* LaFe3B4O12 (R32), S_O defect (site 3 of 3), 8.33% S doping: HISS (remark: not the ground state) computed widest gap near the Fermi level 3.442 eV, computed gap between filled and empty levels 3.442 eV, net spin moment of the cell 15 μB, largest spin moment on one atom 4.250 μB
* InAl3N3P (Pm), neutral V_Al defect (site 1 of 3), periodic cell with 32 atoms: DFT-HSE06 computed widest gap near the Fermi level 0.468 eV, computed gap between filled and empty levels 0.234 eV, net spin moment of the cell 1 μB, largest spin moment on one atom 0.551 μB
* rhombohedral Al4C3, Se_C defect (5-fold site), substitution level 1/27: r2SCAN+D3(BJ)+SOC computed widest gap near the Fermi level 1.774 eV, computed gap between filled and empty levels 0.000 eV; vs expt.: undoped Al4C3 (R-3m): band gap = 3.0 eV (approximate value)
* SrLuCuSe3 (Cmcm): optB88-vdW computed widest gap near the Fermi level 1.173 eV, computed gap between filled and empty levels 1.173 eV
* Ga6P5As (P31m): DFT-HSE06 computed widest gap near the Fermi level 2.000 eV, computed gap between filled and empty levels 2.000 eV
* Al2B3N5 (Imm2), Ga substituting for B (site 2 of 2), 1 in 15: DFT-HSE06 computed widest gap near the Fermi level 4.509 eV, computed gap between filled and empty levels 4.509 eV
* BaNiO3 (P63mc), Ta substituting for Ba, 1 in 6: HSE12 computed widest gap near the Fermi level 3.727 eV, computed gap between filled and empty levels 3.727 eV, net spin moment of the cell 3 μB, largest spin moment on one atom 0.966 μB
* Gd2Ge2O7 (P1), Sn_Ge defect (site 4 of 4), substitution level 1/8: DFT-PBEsol computed widest gap near the Fermi level 3.107 eV, computed gap between filled and empty levels 3.107 eV
* MnAuO3 (P21/m), neutral H_i defect, periodic cell with 30 atoms: r2SCAN+rVV10 (remark: not the ground state) computed widest gap near the Fermi level 0.376 eV, computed gap between filled and empty levels 0.000 eV
* NaRa2O6At (Fm-3m), neutral O vacancy, 30-atom cell: CAM-B3LYP (remark: doubtful) computed widest gap near the Fermi level 3.914 eV
* Pb7SSe4Te2 (I4mm), neutral V_Pb defect (site 3 of 7), periodic cell with 28 atoms: GW (G₀W₀@r2SCAN) computed widest gap near the Fermi level 0.820 eV, computed gap between filled and empty levels 0.820 eV
* Si7Ge4Sn3 (Cm), neutral Sn_Si defect (site 5 of 7), periodic cell with 42 atoms: DFT-HSE06 computed widest gap near the Fermi level 0.732 eV, computed gap between filled and empty levels 0.732 eV
* W2S3Te, 2D sheet: HISS computed widest gap near the Fermi level 2.140 eV, computed gap between filled and empty levels 2.140 eV
* MoOCl3 (P21/c), Ta_Mo defect, substitution level 1/8: PBEsol0 computed widest gap near the Fermi level 3.222 eV, computed gap between filled and empty levels 3.222 eV, net spin moment of the cell 7 μB, largest spin moment on one atom 0.465 μB
* Pb4S3Te (Amm2): DD-RSH-CAM computed widest gap near the Fermi level 0.630 eV, computed gap between filled and empty levels 0.630 eV
* Cd3Zn3S4Te2 (P3m1): DFT-r2SCAN computed widest gap near the Fermi level 0.871 eV, computed gap between filled and empty levels 0.871 eV
* LaBiO3 (R-3): GW (G₀W₀@r2SCAN) computed widest gap near the Fermi level 4.057 eV, computed gap between filled and empty levels 4.057 eV
* Mg3Hf2TiN6 (C2/m), neutral V_Mg defect (site 2 of 2), periodic cell with 36 atoms: DFT-HSE06 computed widest gap near the Fermi level 1.896 eV, computed gap between filled and empty levels 0.000 eV
* K2Li2ThS4 (C2/m): DFT-HSE06 computed widest gap near the Fermi level 3.533 eV, computed gap between filled and empty levels 3.533 eV
* K2SrTa2O7 (I4/mmm), neutral O vacancy (site 3 of 3), 24-atom cell: M06-SX computed widest gap near the Fermi level 2.952 eV, computed gap between filled and empty levels 0.333 eV, net spin moment of the cell 0.001 μB, largest spin moment on one atom 0.003 μB; vs expt.: K2SrTa2O7 (I4/mmm): optical gap = 3.8 eV (roughly, at an unstated temperature, by diffuse reflectance, on a powder)
* PdZnF6 (R-3): mBJ computed widest gap near the Fermi level 3.166 eV, computed gap between filled and empty levels 3.166 eV
* Mo3S2SeTe3 (Cm), Fe_Mo defect (next to 1 S, 2 Se and 3 Te), substitution level 1/15: DFT (LDA) computed widest gap near the Fermi level 0.226 eV, computed gap between filled and empty levels 0.000 eV
* In2TeS4 (I4/m): DFT-HSE06 computed widest gap near the Fermi level 2.446 eV, computed gap between filled and empty levels 2.446 eV
* Hf4TiS10 (P-3m1): HSE06+D3(BJ) computed widest gap near the Fermi level 1.248 eV, computed gap between filled and empty levels 1.248 eV
* Ta2O5 (Cmmm), Bi_Ta defect, 12.5% Bi doping: SG4 computed widest gap near the Fermi level 1.077 eV, computed gap between filled and empty levels 1.077 eV; vs expt.: undoped Ta2O5 (phase not stated): band gap = 3.9 eV
* InGa3P2As2 (R3m), Se_P defect (next to 3 Ga and 1 In), substitution level 1/8: DFT-HSE06 computed widest gap near the Fermi level 0.694 eV, computed gap between filled and empty levels 0.000 eV
* tetragonal LaVO4, Sr_V defect, substitution level 1/6: DFT-HSE06 (remark: doubtful) computed widest gap near the Fermi level 1.940 eV; vs expt.: LaVO4 (P21/c): optical gap = 3.4 eV (roughly, from a Tauc plot that assumes an indirect gap, at room temperature, by diffuse reflectance, on a polycrystal)
* alpha-Cs3Sb2Cl9 (P-3m1), Hg substituting for Sb, 1 in 4: DD-r2SCANH computed widest gap near the Fermi level 2.442 eV; vs expt.: undoped Cs3Sb2Cl9 (P-3m1): optical gap = 2.86 eV (295 K, UV-vis absorption)
* wurtzstannite Cu2ZnSiSe4, Ni_Si defect, substitution level 1/4: r2SCAN+rVV10 (remark: doubtful: the moment doesn't fit the electron count, so bands are partly filled on this k-mesh) computed widest gap near the Fermi level 0.593 eV, computed gap between filled and empty levels 0.000 eV; vs expt.: undoped Cu2ZnSiSe4 (orthorhombic, wurtzite-derived, Pmn21): band gap = 2.2 eV
* K4Ta3NbO12 (Im-3m), neutral V_O defect (next to 2 Ta), periodic cell with 40 atoms: DD-RSH-CAM computed widest gap near the Fermi level 2.345 eV, computed gap between filled and empty levels 0.000 eV, net spin moment of the cell 2 μB, largest spin moment on one atom 0.143 μB
* Al2O3 (Pbcn), Co substituting for Al, 1 in 16: DFT-PBEsol (remark: doubtful) computed widest gap near the Fermi level 2.375 eV; vs expt.: undoped Al2O3 (phase not stated): band gap = 8.8 eV
* Zn2SiO4 (I-42d): PBE0-1/3 computed widest gap near the Fermi level 6.382 eV, computed gap between filled and empty levels 6.382 eV; vs expt.: Zn2SiO4 (willemite, R-3): band gap = 5.4 eV